Computed values

With hybrid DFT (HSE06), we obtain for AlZnV₄C₂ (P6̄m2) (+3% uniaxial strain parallel to [11̄00]) a calculated band gap of 0.00 eV. With DFT (LDA), we obtain for MnCs₂F₅ (P4/mmm) (+1% (001) biaxial strain) (remark: not the ground state; doubtful: the gap is so narrow that the bands may be crossed or inverted) a calculated band gap of 0.04 eV. Calculations on Ga₂Ru₈TaZr₅ (P2/m) (+0.8% (100) biaxial strain) with hybrid DFT (HSE06) yield a calculated band gap of 0.00 eV. With LAK, we obtain for PbNa₂SiSe₄ (I4̄2m) a calculated band gap of 1.03 eV. With DSH, we obtain for Na₂SeS (P6₃mc) (-1.6% (101̄0) biaxial strain) a calculated band gap of 2.54 eV. Calculations on FeCoNi4Zn2C2 (I4/mmm) with hybrid DFT (HSE06) yield a calculated band gap of 0.00 eV. Calculations on Al₆PtRh₅ (Cmmm) with HSE12 yield a calculated band gap of 0.00 eV. With DFT (PBEsol), we obtain for NbScN₂ (P6̄m2) a calculated band gap of 0.00 eV. With HSE06@PBE, we obtain for SnZrSe₂S₂ (P4̄) (pressure: 6 GPa) a calculated band gap of 1.68 eV. Calculations on alpha-Zn3P2 (P42/nmc) (at 10 GPa) with hybrid DFT (HSE06) yield a calculated band gap of 1.13 eV. As measured, Zn3P2 (P42/nmc) at ambient pressure has a band gap of 1.5 eV (300 K, direct). Calculations on scheelite-type ScVO4 (I41/a) (-2.4% uniaxial strain along [110]) with DSH yield a calculated band gap of 4.76 eV. In the lab, unstrained ScVO4 (I41/amd) shows an optical gap of 3.49 eV (77 K, lowest band of the luminescence excitation spectrum). Calculations on Ni₂TiSi₆ (P3̄m1) with WC yield a calculated band gap of 0.00 eV. Calculations on PbCd₄Te₅ (R3̄m) (pressure: 1.5 GPa) with hybrid DFT (HSE06) yield a calculated band gap of 0.00 eV. Calculations on Pb₄ZnSe₂Te₃ (C2/m) (in the ZnHg₄Se₂Te₃ lattice) with hybrid DFT (HSE06) yield a calculated band gap of 0.00 eV. Calculations on PbZrSn₂O₆ (P4mm) (pressure: 2.5 GPa) with DFT (PBEsol) yield a calculated band gap of 1.74 eV. With rVV10, we obtain for C₇H₁₁NO₄ (P2₁) (pressure: 1 GPa) a calculated band gap of 4.45 eV. Calculations on Ga5Al3P8 (Amm2) (-3% uniaxial strain along [001]) with GLLB-SC yield a calculated band gap of 2.25 eV. With PBE0, we obtain for C₆H₁₆B₂Cl₄N₂ (P1̄) a calculated band gap of 8.21 eV. Calculations on lanthanum tribromide (LaBr₃) (R3̄) (in the YBr₃ lattice) with HSE06+D3 yield a calculated band gap of 4.92 eV. Experimentally, unstrained LaBr3 (P63/m) has a band gap of 5.9 eV. With hybrid DFT (HSE06), we obtain for scandium dioxide (ScO₂) (C2/m) (-2.4% (001) biaxial strain) a calculated band gap of 5.10 eV. Calculations on Li₄MgP₂ (P4₂/mnm) with hybrid DFT (HSE06) yield a calculated band gap of 0.79 eV. With PBEsol+D3(BJ), we obtain for Be₃Pb₃S₂Se₄ (Cm) (+1.5% uniaxial strain parallel to [010]) a calculated band gap of 0.62 eV. Calculations on Al₂InTlPo₄ (P4/mcc) with rSCAN yield a calculated band gap of 0.15 eV. Calculations on pyrochlore bismuth tin oxide (Fd3̄m) (-2% (110) biaxial strain) with DD-r2SCANH yield a calculated band gap of 4.23 eV. In experiments on unstrained Bi2Sn2O7 (phase not stated), the optical gap is 2.79 eV (powder, direct-transition Tauc plot, UV-vis diffuse reflectance). With hybrid DFT (HSE06), we obtain for MgHfO3 (P4mm) a calculated band gap of 3.51 eV. Calculations on Li2MoF6 (P312) (-1.5% biaxial strain in the (0001) plane, other dimensions held) with DFT (LDA) yield a calculated band gap of 0.00 eV. Calculations on Na3PuO4 (Fmmm) (+3.6% biaxial strain in the (001) plane) with PBEsol+SOC (remark: doubtful) yield a calculated band gap of 0.00 eV. Calculations on beta-indium(II) selenide (sheared by +3.38% between the [112̄0] and [11̄00] axes) with HSE06+D3 yield a calculated band gap of 1.26 eV. When unstrained InSe (P63/mmc) is measured, the band gap is 1.34 eV (12 K, photoluminescence). Calculations on Y₂Ba₂S₅ (Ima2) with WC yield a calculated band gap of 1.83 eV. With DFT (LDA), we obtain for SnIn₃Au₂Cu₂ (Pmm2) a calculated band gap of 0.00 eV. Calculations on Mo4CrW5Co2 (C2/m) with hybrid DFT (HSE06) yield a calculated band gap of 0.00 eV. Calculations on Ag₂Rb₅KBr₄ (C2/m) (-1.5% uniaxial strain parallel to [100]) with hybrid DFT (HSE06) yield a calculated band gap of 2.29 eV.